Simulation summary

[r²SCAN] Cs2Ag2ZrSe4 (space group C2): formation enthalpy = -1.06 eV per atom
[r²SCAN] LaMnSiN (space group P4/nmm), -1.2% uniaxial strain along [001]: electronic DOS in a window of about ±0.2 eV centered on the Fermi energy = 0.583 states/eV per atom, degree of spin polarisation around EF = -36.79 %, largest on-site spin moment = 2.460 μB
[HSE] UPd2Sn3 (space group P6/mmm) (remark: not the ground state): net magnetization = 0.49 μB/atom
[r2SCAN+D3(BJ)] SrAg2Si2 (space group I4/mmm, No. 139), biaxial ε∥ = +1%, (001) plane: electronic DOS in a window of about ±0.2 eV centered on the Fermi energy = 0.299 states/eV per atom
[GGA-PBEsol] U2BiN2 (space group I4/mmm, No. 139): electronic DOS in a window of about ±0.2 eV centered on the Fermi energy = 1.648 states/eV per atom, degree of spin polarisation around EF = 96.09 %, largest on-site spin moment = 1.183 μB
[GGA-PBEsol] Sc2CoVO6 (space group R3, No. 146) (remark: doubtful): formation enthalpy = -2.66 eV per atom
[LDA] Li7In (space group P-1, No. 2): min. optical phonon freq. at Γ (imag. as negative) = 96.00 cm-1
[r²SCAN] V2NiRu7Si6 (space group Fmm2): longest center-to-vertex distance in the V coordination polyhedron = 3.018 angstrom
[GGA-PBEsol] scandium disilicide (space group Cmcm, No. 63): mean atomic volume = 16.2 Å3/atom [measured: ScSi2 (P6/mmm): volume 15.02 Å³/atom (diffraction)]
[PET-OMat-S (machine-learned potential)] Lu5HfN6 (space group C2/m): formation enthalpy = -1.95 eV per atom
[r²SCAN] Pt3Ni (space group P4/mmm, No. 123): mean atomic volume = 14.3 Å3/atom
[r2SCAN+rVV10] Fe5Si (space group P-3m1, No. 164), biaxial ε∥ = +1%, (0001) plane (remark: doubtful): mean atomic volume = 11.5 Å3/atom
[HSE] Ba2CdWO6 (space group Fm-3m, No. 225), fixed Ba2ZnWO6 cell: theoretical E_gap = 4.48 eV
[HSE] Mn2Ru4SiGe (space group P4/mmm): min. optical phonon freq. at Γ (imag. as negative) = 138.2 cm-1
[GGA-PBEsol] Ba2GeTe3 (space group P-3m1, No. 164), fixed Ba2SnTe3 cell: polycrystalline shear modulus in the Voigt-Reuss-Hill approximation = 18.39 GPa, VRH-averaged elastic modulus E = 45.62 GPa, elastic constant C11 = 50.77 GPa, elastic constant C12 = 12.47 GPa, elastic constant C13 = 22.11 GPa
[r²SCAN] CaSO4 (space group I41/a), on the lattice of CaSeO4: hole effective mass mh* harmonically averaged over directions = 4.963 m₀
[r²SCAN] SrCoF6 (space group R-3m, No. 166): mean atomic volume = 12.6 Å3/atom
[r²SCAN] CrTa2NbN4 (space group R3m, No. 160): net magnetization = 0.34 μB/atom
[WC] MnHg3Se4 (space group P-43m), spins alternating (111) planes: largest on-site spin moment = 4.321 μB
[MACE-MPA-0 (machine-learned potential)] Mn4FePtPd4 (space group P4mm, No. 99) (remark: not the ground state; doubtful: it relaxed to a cell whose proportions differ from the given one's by over 8%): formation enthalpy = -0.17 eV per atom
[SCAN] tetragonal TaRu, uniaxial strain ∥ [001]: +1.5%: electronic DOS in a window of about ±0.2 eV centered on the Fermi energy = 0.893 states/eV per atom, avg. Fermi velocity vF = 5.434 10⁵ m/s, strain energy Es = 2.373 meV/atom, uniaxial normal stress (compression negative) = 3.639 GPa
[SevenNet-l3i5 (machine-learned potential)] Ta2Cu2C (space group R-3m, No. 166) (remark: without LO-TO splitting): highest-frequency Γ mode without LO–TO splitting = 595 cm-1
[r2SCAN+D3(BJ)] Zr2Si (space group P63/mmc): formation enthalpy = -0.68 eV per atom [measured: Zr2Si (tetragonal, I4/mcm): formation enthalpy -208.5 kJ/mol]
[rev-vdW-DF2] ReSn3S2Se6 (space group P3m1, No. 156): formation enthalpy = -0.26 eV per atom